triclinic BaO₃Sb (P1̄) | HSE | calculated Eg: 1.6 eV [measured: BaO3Sb (breathing-distorted cubic perovskite, Fm-3m): smallest direct gap 2.54 eV (powder, 300 K, diffuse reflectance spectroscopy)]
hexagonal MoNiSn (P6₃/mmc) | HSE | calculated Eg: 0.0 eV
rhombohedral Al₂AsNi₃ (R3̄m), on the lattice of Mg2Ni3As | SCAN | calculated Eg: 0.0 eV
rhombohedral KMg₄Sb₃ (R3̄m), +2% biaxial strain in the (0001) plane | evGW0@r²SCAN | calculated Eg: 1.4 eV
tetragonal Ni₅PTi (P4/mmm) | HISS | calculated Eg: 0.0 eV
cubic ordered Mg₀.₂₅Zn₀.₇₅Te (P4̄3m), +3% biaxial strain in the (110) plane | evGW0@r²SCAN | calculated Eg: 2.3 eV [measured: unstrained Mg0.25Zn0.75Te (alloy, F-43m): band gap 2.4 eV (UV-vis-NIR transmittance)]
trigonal Br₆CsHgY (P312) | HSE | calculated Eg: 3.4 eV
tetragonal CdMgP₄Si₂ (I4̄) | HLE17 | calculated Eg: 2.4 eV
anti-CdCl2-type diyttrium carbide, +1.6% biaxial strain in the (0001) plane | HSE | calculated Eg: 0.0 eV [measured: unstrained Y2C (R-3m): band gap 0 eV (metallic, no gap)]
hexagonal AsCuY (P6₃/mmc) | LDA | calculated Eg: 0.0 eV
rhombohedral Co₃CuNbTa (R3m), -1.5% biaxial strain in the (0001) plane | HSE | calculated Eg: 0.0 eV
triclinic AgCl₃Sn (P1) | ωB97X | calculated Eg: 8.1 eV